tantalum monoarsenide (I41md, no. 109), (100) surface plane, 5.2 Å thick by GGA-PBE => calculated band gap 0.0 eV
wurtzite gallium(III) arsenide, (10-10) surface plane, 10.3 Å thick by HSE06@PBE => E_vac − E_CBM 3.6 eV [lab value: GaAs (F-43m): electron affinity 4.07 eV (300 K)]
HfSeS (P3m1, no. 156), ultrathin sheet, 3L by LAK (remark: doubtful) => ionisation energy 6.0 eV
ZnTe, (10-10) film, about 11 Å thick by GGA-PBEsol => cell parameter a 4.279 angstrom, lattice parameter b 7.043 angstrom, mean NN distance 2.582 angstrom, height difference Δz between the highest and lowest atoms 9.133 angstrom
GeSb2Se2Te2, neutral Te vacancy (3-fold site) in a sheet, 28-atom cell, from the pure elements by r²SCAN => formation enthalpy 1.4 eV
Pb3C2Ge (P3m1), neutral Ge vacancy, 24-atom cell by GGA-PBE => avg. 1NN radial relaxation around the defect (+ outward, − inward) -0.345 angstrom, largest displacement of a host atom 0.711 angstrom
PbSn3O8 (Cmmm, no. 65) by GGA-PBEsol => GH 73.87 GPa, Young's modulus E in the Hill approximation 194.6 GPa
SnSi5C6 (P3m1, no. 156), P_Si defect (site 5 of 5), 1 of 15 replaced by MACE-MPA-0 (machine-learned potential) => ΔE_sub 1.4 eV
B1 zirconium mononitride, (001) surface plane, 11.4 Å thick by GGA-PBEsol (remark: doubtful) => work function Φ 2.4 eV [lab value: ZrN (Fm-3m): work function 3.9 eV]
rock-salt AlAs (Fm-3m) by GGA-PBEsol => average volume per atom 18 Å³ per atom [lab value: AlAs (F-43m): volume 22.67 Å³/atom (diffraction)]
ordered InP0.5As0.5 (R-3m, no. 166) by PET-OMat-S (machine-learned potential) => frequency of the lowest Γ-point optical mode (negative values denote imaginary frequencies) 39.36 1/cm
GaAl2Sb3 (P3m1, no. 156), neutral V_Al defect (site 1 of 2), 24-atom supercell, elemental reference states by SevenNet-0+D3(BJ) (machine-learned potential) => formation enthalpy 1.1 eV